DFT results

Crystal & Space group & System & Method & Remark & Result & measured \\
\hline
AgCd$_{2}$AlSe$_{4}$ & Cm & ε_[100] = +3%, uniaxial & HSE06 & - & maximum distance from Cd to its first-shell neighbors 2.761 Å; average lateral strain -1.000 % & - \\
BaSrMgGa$_{2}$P$_{4}$ & Cm & - & r2SCAN & doubtful & hole effective mass (harmonic mean over directions) 0.577 m₀ & - \\
CsPdO6I & P312 & - & DD-r²SCANH & - & computed smallest direct gap 4.009 eV & - \\
Nb$_{2}$MnIr$_{2}$NiAl$_{2}$ & P$\bar{4}$m2 & - & PBEsol & - & bulk modulus B$_{0}$ 235 GPa & - \\
Mn$_{4}$TaNbO$_{9}$ & P3c1 & - & r2SCAN & - & E$_{form}$ -2.51 eV atom⁻¹ & - \\
GeBi$_{2}$Sb$_{2}$Te$_{7}$ & P$\bar{3}$m1 & ε_[11$\bar{2}$0] = -2.25%, uniaxial & HSE06@PBE & - & computed smallest direct gap 0.433 eV & - \\
Y3RuGa3Ge2 & P-62m & - & HSE06 & - & mean atomic volume 19.7 Å³ per atom & - \\
NiCu$_{8}$In$_{5}$ & Amm2 & - & PBEsol & - & mean density of states in a window of roughly ±0.4 eV centred on E$_{F}$ 0.292 states/eV per atom & - \\
SrIrO3 & Imma & - & r2SCAN & - & mean atomic volume 12.4 Å³ per atom & - \\
Rb2PdH6 & Fm-3m & -1% biaxial strain in the (001) plane & PBEsol & - & computed smallest direct gap 3.364 eV & - \\
NbO$_{2}$ & I4$_{1}$/a & - & HSE06 & - & computed energy gap 1.32 eV & NbO2 (distorted rutile (tetragonal), I41/a): band gap = 0.76 eV (film, 300 K, spectroscopic ellipsometry and absorption spectroscopy) \\
Fe$_{3}$Co$_{4}$Sn$_{2}$ & P$\bar{3}$m1 & lattice parameters set to Fe$_{3}$Co$_{4}$Ge$_{2}$ values & LDA & - & mean density of states in a window of roughly ±0.2 eV centred on E$_{F}$ 1.234 states/eV per atom; spin polarisation of the electronic states near the Fermi level -64.83 %; max. atomic spin moment m$_{s}$ 2.472 Bohr magnetons & - \\
Li$_{2}$SnF$_{6}$ & P321 & (10$\bar{1}$0) in-plane biaxial strain of +2% & HSE06 & doubtful: this method may have relaxed the cell to another structure than the given one & computed smallest direct gap 7.895 eV; hole effective mass (harmonic mean over directions) 5.592 m₀; energy relative to the unstrained structure -0.001 meV/atom; average in-plane normal stress (+ tensile, − compressive) -1.301 GPa & - \\
VCu$_{3}$ & Pm$\bar{3}$m & lattice parameters set to VIr$_{3}$ values & r2SCAN & - & magnetic moment 0.88 μB/atom & - \\
Ge$_{4}$Si$_{5}$C$_{3}$ & Pm & P = 4 GPa & HSE06 & - & mean atomic volume 15.4 Å³ per atom & - \\
K$_{2}$Pd$_{2}$CoS$_{4}$ & Fmmm & spin-polarized, FM & PBEsol & - & E$_{form}$ -0.72 eV atom⁻¹ & - \\
MnCoAl & I4mm & - & PET-OMat-S (machine-learned potential) & doubtful: it relaxed to a cell whose proportions differ from the given one's by over 8% & mean atomic volume 12.6 Å³ per atom & - \\
YCuF6 & R-3 & - & DD-RSH-CAM & - & max. atomic spin moment m$_{s}$ 1.524 Bohr magnetons & - \\
NaHS & P2$_{1}$/m & - & r2SCAN & - & computed energy gap 3.96 eV & - \\
MgPbSn$_{2}$Te$_{4}$ & Imma & Imma configuration, 46% heteroatomic pairs & LDA & doubtful: it includes the strain energy of another functional's geometry & E$_{form}$ -0.43 eV atom⁻¹ & - \\
SrNi$_{2}$Ga$_{2}$ & I4/mmm & - & SevenNet-0 (machine-learned potential) & without LO-TO splitting & highest Γ-point phonon frequency 235 cm-1 & - \\
W$_{2}$MoO$_{6}$ & P$\bar{3}$1m & - & vdW-DF2 & - & E$_{form}$ -2.15 eV atom⁻¹ & - \\
MgLaPd$_{2}$ & R$\bar{3}$m & - & PET-MAD-S 1.6 (machine-learned potential) & - & lowest zone-center optical phonon frequency (negative if imaginary) 89.11 cm-1 & - \\
Ba$_{2}$PtCu & R3m & -2.25% biaxial strain parallel to (0001), zero out-of-plane strain & HISS & - & mean density of states in a window of roughly ±0.2 eV centred on E$_{F}$ 0.784 states/eV per atom; ⟨v$_{F}$⟩ 3.734 10⁵ m/s; energy relative to the unstrained structure 9.768 meV/atom; average in-plane normal stress (+ tensile, − compressive) -1.857 GPa & - \\
AuAl & P21/m & +1% uniaxial strain along [001] & HISS & - & mean atomic volume 16.9 Å³ per atom & - \\
Sr$_{3}$MoO$_{6}$ & C2/m & ε_[010] = -2.25%, uniaxial & TPSS & - & computed energy gap 2.39 eV & - \\
InAs$_{2}$Al$_{2}$P$_{5}$ & C222$_{1}$ & - & PBEsol & - & mean atomic volume 20.5 Å³ per atom & - \\
hexagonal Y$_{2}$O$_{3}$ & P$\bar{3}$m1 & - & r2SCAN & - & computed smallest direct gap 5.200 eV & Y2O3 (Ia-3): optical gap = 5.61 eV (polycrystal, Tauc analysis of the UV absorption edge) \\
chalcopyrite CdSnAs$_{2}$ & I$\bar{4}$2d & (110) in-plane biaxial strain of +0.75% & mTASK & - & absorption edge at α = 10 μm⁻¹ 1.807 eV; reflectance (589 nm) 36.05 %; refractive index at a wavelength of 589 nm 3.776; extinction coefficient k at 589 nm 0.899; refractive index at a wavelength of 193 nm 1.702; extinction coefficient k at 193 nm 2.243 & unstrained CdSnAs2 (I-42d): refractive index = 3.7 (experimental value quoted from a compilation) \\
monoclinic benzene (C$_{6}$H$_{6}$) & P2$_{1}$/c & (001) in-plane biaxial strain of -1.5% & rVV10 & - & mean atomic volume 9.1 Å³ per atom & unstrained C6H6 (P21/c): volume = 9.30 Å³/atom (298 K, diffraction) \\
TiReS4 & P-3m1 & at 3 GPa & HSE06 & - & max. atomic spin moment m$_{s}$ 0.821 Bohr magnetons & - \\
Sr$_{3}$Mg$_{4}$La & P4/mmm & - & HSE06 & - & computed energy gap 0.00 eV & - \\